First-principles data

## Rh₄ScMg [No. 216], at the lattice parameters of MgLaRh₄
HSE06 results
density of states within about 0.2 eV of the Fermi energy: 0.648 states/eV per atom

## AuZr₂Y [No. 99], at the lattice parameters of YZr₂Ni
HISS+SOC results
density of states within about 0.2 eV of the Fermi energy: 0.563 states/eV per atom
mean magnitude of the group velocity on the Fermi surface: 3.830 10⁵ m/s

## B19′ TiNi, uniaxial [100] strain of +1%
HSE06 results
density of states within about 0.2 eV of the Fermi energy: 0.291 states/eV per atom
mean magnitude of the group velocity on the Fermi surface: 4.036 10⁵ m/s
total energy per atom referenced to zero strain: 0.538 meV atom⁻¹
uniaxial normal stress (compression negative): 1.224 GPa

## Ni₃Ru [No. 139]
r²SCAN+rVV10 results
density of states within about 0.2 eV of the Fermi energy: 1.405 states/eV per atom
mean magnitude of the group velocity on the Fermi surface: 2.299 10⁵ m/s

## Ti₂CN [No. 36]
OFR2 results
remark: doubtful: the average over energy may be far from the value at the Fermi level itself, and can even change the other way
density of states within about 0.2 eV of the Fermi energy: 0.699 states/eV per atom

## V2MoCr [Fm-3m]
r²SCAN-L results
density of states within about 0.2 eV of the Fermi energy: 0.897 states/eV per atom
mean magnitude of the group velocity on the Fermi surface: 4.818 10⁵ m/s

## AlLuSi₂ [No. 164]
LDA results
remark: doubtful
density of states within about 0.2 eV of the Fermi energy: 0.294 states/eV per atom

## ZnIrTiY [No. 216], at the lattice parameters of YScIrZn
PBEsol results
density of states within about 0.2 eV of the Fermi energy: 0.806 states/eV per atom
mean magnitude of the group velocity on the Fermi surface: 2.664 10⁵ m/s
direction-averaged ω_p: 3.131 eV
ρ_0λ averaged over transport directions: 15.15 10⁻¹⁶ Ω m²

## CuPdLa₂Ge₂ [No. 187], uniaxial [11̄00] strain of +1.6%
optB88-vdW results
density of states within about 0.2 eV of the Fermi energy: 0.607 states/eV per atom

## YCo2SiAs [I4mm]
PBEsol results
density of states within about 0.2 eV of the Fermi energy: 0.704 states/eV per atom
spin polarisation of the electronic states near the Fermi level: 30.02 %
largest on-site spin moment: 0.386 μ_B

## FeB [No. 63], (001)-plane biaxial strain: +2.4%, cell clamped out of plane
PBEsol results
density of states within about 0.2 eV of the Fermi energy: 0.794 states/eV per atom
mean magnitude of the group velocity on the Fermi surface: 2.742 10⁵ m/s
spin polarisation of the electronic states near the Fermi level: -44.32 %
largest on-site spin moment: 1.401 μ_B
total energy per atom referenced to zero strain: 15.79 meV atom⁻¹
average in-plane normal stress (+ tensile, − compressive): 12.62 GPa
lab value: unstrained FeB (Pnma): ordered moment = 1.1 μB (for Fe, 4 K, magnetisation)

## Cu₄TiAgPt₄ [No. 47], at 20 gigapascals
optB88-vdW results
density of states within about 0.2 eV of the Fermi energy: 0.484 states/eV per atom

## TiAs [No. 194], at 2.5 gigapascals
HSE03 results
density of states within about 0.2 eV of the Fermi energy: 0.339 states/eV per atom

## TiIrGe [P-6m2], +1.5% uniaxial strain along [0001], other dimensions held
optB88-vdW results
density of states within about 0.2 eV of the Fermi energy: 0.744 states/eV per atom
mean magnitude of the group velocity on the Fermi surface: 3.791 10⁵ m/s
total energy per atom referenced to zero strain: 3.771 meV atom⁻¹
uniaxial normal stress (compression negative): 4.459 GPa

## Hf2TaMo3 [Cmm2]
HSE06 results
density of states within about 0.2 eV of the Fermi energy: 0.835 states/eV per atom

## LaIrGa3 [I4mm]
LDA results
density of states within about 0.2 eV of the Fermi energy: 0.561 states/eV per atom

## 1T-TiTe₂ [No. 164], shear strain of +3% between the [11̄00] and [0001] directions
GW (G0W0@PBEsol) results
density of states within about 0.2 eV of the Fermi energy: 0.347 states/eV per atom
mean magnitude of the group velocity on the Fermi surface: 4.175 10⁵ m/s

## CrTa₃ [No. 123], (100)-plane biaxial strain: +2%, cell clamped out of plane
MS1 results
density of states within about 0.2 eV of the Fermi energy: 1.188 states/eV per atom
mean magnitude of the group velocity on the Fermi surface: 4.276 10⁵ m/s
total energy per atom referenced to zero strain: 16.84 meV atom⁻¹
average in-plane normal stress (+ tensile, − compressive): 8.219 GPa

## AlZrSc₂C [No. 123]
PBEsol results
density of states within about 0.2 eV of the Fermi energy: 0.392 states/eV per atom
Hill-averaged shear modulus G_H: 94.09 GPa
Young's modulus (Voigt–Reuss–Hill average): 223.7 GPa
C11: 255.8 GPa
C12: 43.16 GPa
C13: 45.42 GPa

## fluorite-type Al₂Pt [No. 225], uniaxial [001] strain of -3.6%
PBEsol results
density of states within about 0.2 eV of the Fermi energy: 0.392 states/eV per atom
mean magnitude of the group velocity on the Fermi surface: 9.825 10⁵ m/s
total energy per atom referenced to zero strain: 7.104 meV atom⁻¹
uniaxial normal stress (compression negative): -3.870 GPa

## V [No. 223]
TPSS results
density of states within about 0.2 eV of the Fermi energy: 1.344 states/eV per atom

## Ca2Rh3Ni [R-3m]
r²SCAN+rVV10 results
density of states within about 0.2 eV of the Fermi energy: 0.809 states/eV per atom

## In5Ge [Cmmm], on the lattice of In5Sn
PBEsol results
density of states within about 0.2 eV of the Fermi energy: 0.487 states/eV per atom

## CuTa [No. 59]
HSE06 results
density of states within about 0.2 eV of the Fermi energy: 0.353 states/eV per atom
mean magnitude of the group velocity on the Fermi surface: 5.579 10⁵ m/s